Mo2O3 (R-3c) was studied in DFT (PBEsol), where its mean density of states in a window of roughly ±0.4 eV centred on EF equals 0.174 states/eV per atom.
Li3 Lu2 Sc1 Se6 (#162) was studied in MACE-MPA-0 (machine-learned potential), where its incompressibility equals 43 GPa.
Cd2 In1 Na1 S1 Se3 (#8) was studied in DFT (r2SCAN), where its static dielectric constant κ equals 8.7.
Within TASK, Be1 Mg4 S5 (#119) is found to have a hole eff. mass (directional harmonic avg.) of 1.020 mₑ.
Within DFT (PBEsol), Al2 Cu1 Ti3 (#6) is found to have a ρ(300 K) of 72.2 micro-ohm cm.
Within hybrid DFT (HSE06), Hg2 Mg1 Te5 Zn2 (#119) is found to have an average volume per atom of 32.4 Å³/atom.
In2PSb (R3m) was studied in DFT (r2SCAN), where its lattice parameter a equals 4.402 Å, its lattice parameter c equals 21.68 Å, its crystallographic density Dx equals 5.234 g/cm^3, its average nearest-neighbor distance ⟨dNN⟩ equals 2.633 Å, its d_min(Sb–first shell) equals 2.764 Å and its distance from antimony to the furthest atom in its first coordination sphere equals 2.831 Å.
Within DFT (r2SCAN), Cl6 Ge1 Na2 Sn1 (#146) (-1% [1-100] uniaxial strain) (remark: without LO-TO splitting) is found to have a highest phonon wavenumber at q = 0 (without LO–TO splitting) of 295 1/cm.
C1 P2 V2 (#12) was studied in rVV10, where its formation energy per atom equals -0.38 eV per atom.
Ag1 B1 C4 N4 (#215) was studied in DFT (r2SCAN), where its lowest zone-center optical phonon frequency (negative if imaginary) equals 36.18 1/cm.
Within TM, Mo1 O6 Y2 (#121) is found to have an average volume per atom of 14.2 Å³/atom. In the lab, Mo1 O6 Y2 (C2/c) shows a volume of 12.70 Å³/atom (diffraction).
Within QSGW, F1 Na3 Te1 (#221) is found to have a calculated direct gap Eg,dir of 5.193 eV.
Au1 Sc5 (#12) was studied in DFT (PBEsol), where its average volume per atom equals 22.0 Å³/atom.
Within GW (G0W0 from HSE06), MgZnSe2 (P-4m2) (+2.25% shear strain between [100] and [001]) is found to have a calculated band gap of 3.52 eV.
Within DFT (r2SCAN), Al2 Co3 V1 (#123) (-1.2% [001] uniaxial strain) is found to have a net spin moment of 0.38 Bohr magnetons per atom.
In3 Rh2 (#164) (-2.4% [0001] uniaxial strain) was studied in HISS, where its mean density of states in a window of roughly ±0.2 eV centred on EF equals 0.497 states/eV per atom, its total energy per atom referenced to zero strain equals 6.584 meV atom⁻¹ and its uniaxial normal stress (compression negative) equals -4.657 GPa.
Ga2 Mn1 Ni3 (#164) ((0001) in-plane biaxial strain of +0.75%) was studied in DFT (r2SCAN) (remark: without LO-TO splitting), where its highest phonon wavenumber at q = 0 (without LO–TO splitting) equals 267 1/cm.
SrMg5P4 (P-3m1) was studied in hybrid DFT (HSE06), where its formation energy per atom equals -0.90 eV per atom.
H1 K3 Se1 (#221) was studied in PET-OMAD-S (machine-learned potential), where its average volume per atom equals 26.4 Å³/atom.
As1 Ca2 Ir3 (#166) was studied in DFT (r2SCAN), where its formation energy per atom equals -0.60 eV per atom.
Within optB88-vdW, W3Ru (Immm) is found to have a mean density of states in a window of roughly ±0.2 eV centred on EF of 0.842 states/eV per atom and an average band velocity magnitude at EF of 4.246 10⁵ m/s.
Within DFT (LDA), Sr1 Y1 Zn2 (#225) is found to have a mean density of states in a window of roughly ±0.2 eV centred on EF of 0.643 states/eV per atom, an average band velocity magnitude at EF of 4.599 10⁵ m/s, an arithmetic mean of the Voigt and Reuss shear moduli of 28.77 GPa, an aggregate Young's modulus Y (VRH) of 72.64 GPa, an elastic modulus C11 of 79.63 GPa and an elastic modulus C12 of 36.63 GPa.
Within RPA@r²SCAN, Ca4 Li2 N1 P1 Se2 (#139) is found to have a formation energy per atom of -1.32 eV per atom.
Within DFT (r2SCAN), Ba1 O6 Ta2 (#162) ((0001) in-plane biaxial strain of +0.8%) is found to have a total energy per atom referenced to zero strain of 1.678 meV atom⁻¹ and an average in-plane stress (tensile positive) of 2.324 GPa.
Cl3 Cs2 I1 Pb1 (#107) was studied in DFT (r2SCAN) (remark: without LO-TO splitting), where its highest phonon wavenumber at q = 0 (without LO–TO splitting) equals 171 1/cm.
Within DFT (r2SCAN), MgTe (R3m) is found to have a lattice parameter a of 4.573 Å, a lattice parameter c of 33.56 Å, a crystallographic density Dx of 3.736 g/cm^3, an average nearest-neighbor distance ⟨dNN⟩ of 2.798 Å and a minimum nearest-neighbour distance for Mg of 2.796 Å. Measurements on MgTe (hexagonal, P63mc) find a density of 3.86 g/cm³.
YPdCu4 (R3m) was studied in DFT (r2SCAN), where its formation energy per atom equals -0.31 eV per atom.
Within DFT (r2SCAN), Al5 As1 Ga1 P5 (#8) (2 GPa) is found to have a static dielectric constant κ of 9.8.
O11 Sb2 Ti4 (#12) was studied in DFT (r2SCAN), where its average volume per atom equals 12.1 Å³/atom.
Al4P2AsSb (Amm2) (-1.5% biaxial strain in the (001) plane) was studied in PET-OMAD-S (machine-learned potential), where its total energy per atom referenced to zero strain equals 3.101 meV atom⁻¹ and its average in-plane stress (tensile positive) equals -1.470 GPa.
Within DFT (PBEsol), Be2 Cd3 Se5 (#160) is found to have an average volume per atom of 23.4 Å³/atom.
F1 Rb3 Te1 (#221) ((001) in-plane biaxial strain of +3%) was studied in DFT (LDA), where its average volume per atom equals 32.1 Å³/atom.